Calculated properties

| Formula | Symmetry | Case | Method | Remark | Result | experiment |
|---|---|---|---|---|---|---|
| KHg2 | Imma, orthorhombic | uniaxial strain ∥ [100]: -2.4% | DFT-PBE | - | distance from Hg to its farthest first-shell neighbor 3.232 Å; mean transverse strain ε_trans 1.065 % | - |
| InAlO3 | R32, rhombohedral | - | DFT-PBE | - | electron effective mass 0.25 mₑ | - |
| indium arsenate | P3121, trigonal | lattice parameters set to InPO4 values | MS2 | - | calculated lowest direct bandgap 2.751 eV | - |
| HfZrN2 | Pmma, orthorhombic | - | DFT (LDA) | doubtful: it includes the strain energy of another functional's geometry | energy difference ΔE with respect to the P-6m2 ordered configuration 3.263 meV per atom | - |
| MnZnPI | Cm, monoclinic | - | BLYP | doubtful: it includes the strain energy of another functional's geometry | heat of formation -0.22 eV per atom | - |
| α-PbO2-type tin dioxide | - | +1% equibiaxial strain in (010) | DFT (LDA) | - | mean atomic volume 12.0 Å3/atom | unstrained SnO2 (P42/mnm): volume = 11.97 Å³/atom (diffraction) |
| MnFeCo3Ni3 | P-4m2, tetragonal | -1% equibiaxial strain in (001) | DFT-PBEsol | - | calculated band gap 0.00 eV | - |
| bismuth vanadate | P-4m2, tetragonal | - | WC | - | density of states at the Fermi level 0.284 states/eV per atom | - |